Simulation summary

Task: estimate the DFT (r2SCAN) result for cubic K₂MnFeC₆N₆ in Fm-3m, cubic.
Answer: magnetic moment 0.31 Bohr magnetons per atom

Q: What does vdW-DF-cx give for orthorhombic CaMgV₄O₁₀ in Amm2, orthorhombic?
A: The magnetic moment is 0.25 Bohr magnetons per atom.

Task: estimate the r²SCAN+SOC result for monoclinic Rh₃VAs₄ in Pm, monoclinic.
Answer: magnetic moment 0.19 Bohr magnetons per atom

Q: What does rev-vdW-DF2 give for triclinic ReTe₂Cl₁₂ in P-1, triclinic?
A: The magnetic moment is 0.20 Bohr magnetons per atom.

Task: estimate the MS-PBEl result for tetragonal manganese aluminum in P4/mmm, tetragonal (-1.5% strain applied along the [001] axis).
Answer: magnetic moment 1.25 Bohr magnetons per atom

Q: What does DFT-PBEsol give for rhombohedral Ca₃NiMnO₆ in R-3c, rhombohedral ((11-20)-plane biaxial strain: -3.6%, cell clamped out of plane) (remark: not the ground state)?
A: The magnetic moment is 0.45 Bohr magnetons per atom.

Task: estimate the DFT-PBEsol result for Cr3Al2B2 in Cmmm (-1% biaxial strain in the (001) plane) (remark: not the ground state).
Answer: magnetic moment 0.37 Bohr magnetons per atom

Q: What does DFT-PBEsol give for hexagonal PuNi₅ in P6/mmm, hexagonal (remark: doubtful)?
A: The magnetic moment is 0.51 Bohr magnetons per atom.

Task: estimate the DFT (r2SCAN) result for FeRu3 in I4/mmm (remark: not the ground state).
Answer: magnetic moment 0.54 Bohr magnetons per atom

Q: What does DFT (LDA) give for trigonal TiCuAgF₈ in P3m1, trigonal?
A: The magnetic moment is 0.01 Bohr magnetons per atom.

Task: estimate the hybrid DFT (HSE06) result for orthorhombic PtCo₃ in Imm2, orthorhombic.
Answer: magnetic moment 1.59 Bohr magnetons per atom

Q: What does hybrid DFT (HSE06) give for monoclinic NiAg₂CuO₄ in P2/m, monoclinic (biaxially strained by +1% in the (001) plane)?
A: The magnetic moment is 0.37 Bohr magnetons per atom.

Q: What does rMGGAC give for 1T-VSe2 in P-3m1 (at 1.5 GPa)?
A: The magnetic moment is 0.36 Bohr magnetons per atom.

Task: estimate the HSEsol result for monoclinic LiFeBr₂I₂ in C2, monoclinic (biaxially strained by -1.5% in the (001) plane).
Answer: magnetic moment 0.00 Bohr magnetons per atom

Task: estimate the SCAN+rVV10 result for rhombohedral AmBi in R-3m, rhombohedral.
Answer: magnetic moment 0.00 Bohr magnetons per atom

Q: What does DFT (r2SCAN) give for L12 Mn3Ge in Pm-3m?
A: The magnetic moment is 2.35 Bohr magnetons per atom.
When Mn3Ge (D0_22, I4/mmm) is measured, the saturation moment per atom is 0.23 μB (298 K, composition Mn3.4Ge).

Task: estimate the DFT (r2SCAN) result for tetragonal plutonium diselenide in P4/nmm, tetragonal ((001)-plane biaxial strain: +1.5%, cell clamped out of plane).
Answer: magnetic moment 1.63 Bohr magnetons per atom

Q: What does r²SCAN+SOC give for TaCo in Pm-3m (-3% biaxial strain in the (001) plane) (remark: not the ground state)?
A: The magnetic moment is 0.92 Bohr magnetons per atom.

Task: estimate the r²SCAN+rVV10 result for H4FeO2Cl2 in C2/m (+3% uniaxial strain along [001]).
Answer: magnetic moment 0.44 Bohr magnetons per atom
In the lab, unstrained H4FeO2Cl2 (C2/m) shows a saturation moment per atom of 0.4722 μB (in a saturating field, 4 K, static-field magnetization).

Task: estimate the hybrid DFT (HSE06) result for tetragonal Fe₄IrRhSi₂ in P-4m2, tetragonal.
Answer: magnetic moment 1.33 Bohr magnetons per atom

Q: What does DFT-PBEsol give for ZrNi7 in P-6m2 (on the lattice of TaNi7)?
A: The magnetic moment is 0.11 Bohr magnetons per atom.

Task: estimate the BEEF-vdW result for trigonal iron(III) iodide in P-31m, trigonal.
Answer: magnetic moment 1.24 Bohr magnetons per atom

Task: estimate the DFT-PBEsol result for tetragonal Cs₂CuH₄ in I4/mmm, tetragonal.
Answer: magnetic moment 0.08 Bohr magnetons per atom

Task: estimate the rVV10 result for orthorhombic IrCo₃Ni in Imm2, orthorhombic (biaxially strained by +1% in the (010) plane).
Answer: magnetic moment 0.00 Bohr magnetons per atom